Computed values

We ran PBE0@PBE on MgCdGaAl₃O₈ (space group R3m) and found that its theoretical band gap is 5.54 eV. When divanadium hydride (space group I4₁/amd) (-1% biaxial strain in the (001) plane) is calculated with DFT-r2SCAN, the strain normal to the (001) plane is 0.665 %. We ran DFT-PBEsol on ScPt3B (space group Pm-3m) and found that its theoretical band gap is 0.00 eV. When low quartz (silica) (+2.25% uniaxial strain along [0001]) is calculated with GW (G0W0@PBEsol), the theoretical smallest direct gap is 9.145 eV. Experiment gives unstrained SiO2 (P42/mnm) an optical gap of 8.75 eV (single crystal, 290 K, optical absorption threshold). We ran DFT-PBEsol on AlNb₂ (space group P6₃/mmc) and found that its density is 7.007 g/cm³, its mean distance to the nearest neighbour is 2.688 Å, its lattice constant a is 4.635 Å, its lattice constant c is 5.422 Å and its mean distance from the Al site to its 11 nearest neighbours is 2.859 Å. In experiments on AlNb2 (P42/mnm), the density is 6.87 g/cm³. When Rb4FeBi2 (space group P63/mmc) is calculated with DFT-PBE, the net magnetic moment is 0.47 μB/atom. When GePN₃ (space group Amm2) is calculated with DFT-PBE, the lowest optical phonon at the zone centre (negative if imaginary) is -47.47 cm⁻¹. When rutile-type ZrO2 (space group P42/mnm) is calculated with SevenNet-l3i5 (machine-learned potential), the volume is 13.3 Å³/atom. In experiments on ZrO2 (P21/c), the volume is 11.88 Å³/atom (diffraction). When TiTaCo₃Al₃ (space group P4̄m2) is calculated with EAM (force field), the volume is 14.6 Å³/atom. We ran PET-OMAD-S (machine-learned potential) on gallium vanadate (space group Cmmm) and found that its lowest optical phonon at the zone centre (negative if imaginary) is -353.1 cm⁻¹. We ran DFT-r2SCAN on manganese chromite (space group I4₁/amd) and found that its net magnetic moment is 0.00 μB/atom. Measurements on MnCr2O4 (spinel, Fd-3m) find a saturation moment per atom of 0.171 μB (net moment below Curie temperature, conical spiral structure). We ran DFT-PBE on indium niobate (space group Cmmm) (+3.6% biaxial strain in the (010) plane) and found that its energy relative to the unstrained cell is 48.25 meV/atom and its mean in-plane stress, positive in tension is 15.28 GPa. We ran MACE-MPA-0 (machine-learned potential) on HfGeSi₄P₈ (space group I4̄) and found that its lowest optical phonon at the zone centre (negative if imaginary) is -63.05 cm⁻¹. We ran PBEsol+D3 on In₂SbBi (space group R3m) and found that its lowest optical phonon at the zone centre (negative if imaginary) is 25.06 cm⁻¹. We ran PET-MAD-S 1.6 (machine-learned potential) on SiGe (space group Ama2) (+1.6% uniaxial strain along [100]) and found that its energy relative to the unstrained cell is 2.037 meV/atom and its uniaxial stress, positive in tension is 1.895 GPa. We ran DFT-PBEsol on NiCoSi₄ (space group P4/mmm) and found that its density is 5.032 g/cm³, its mean distance to the nearest neighbour is 2.301 Å, its lattice constant a is 3.766 Å, its lattice constant c is 5.350 Å and its mean distance from the Ni site to its 8 nearest neighbours is 2.323 Å. When B2 PdAl (space group Pm-3m) (+0.5% biaxial strain in the (110) plane) is calculated with DFT-PBE (remark: without LO-TO splitting), the highest zone-center phonon frequency is 226 cm-1. We ran DFT (LDA) on titanium nitride (+3% uniaxial strain along [001]) and found that its volume is 9.3 Å³/atom. Experimentally, unstrained TiN (Fm-3m) has a volume of 9.49 Å³/atom (diffraction). We ran DFT-PBE on a 2D sheet of ZrTiS₂Se₂ (+2% uniaxial strain in its plane, at right angles to a shortest lattice vector, other dimensions held) and found that its ionization energy is 5.67 eV. We ran DFT (LDA) on ZrTiSi4 (space group C2/m) (+0.5% biaxial strain in the (010) plane) and found that its density of states within about 0.4 eV of the Fermi level is 0.315 states/eV per atom. When HfPt₅ (space group F4̄3m) (at 10 GPa) is calculated with DFT-PBE, the lattice constant a is 7.305 Å, the density is 19.66 g/cm³, the mean distance to the nearest neighbour is 2.726 Å and the mean distance from the Pt site to its first shell of neighbours is 2.774 Å. We ran HSE06@PBE on ZnHgS₂ (space group P3m1) and found that its theoretical smallest direct gap is 1.447 eV. When TiMo₃N₄ (space group P6̄m2) (+3% biaxial strain in the (11-20) plane) is calculated with DFT-r2SCAN, the volume is 10.4 Å³/atom. We ran DFT-PBE on calcium cyanamide (space group R3̄m) (+1.5% shear strain between [0001] and [1-100]) and found that its theoretical band gap is 3.58 eV.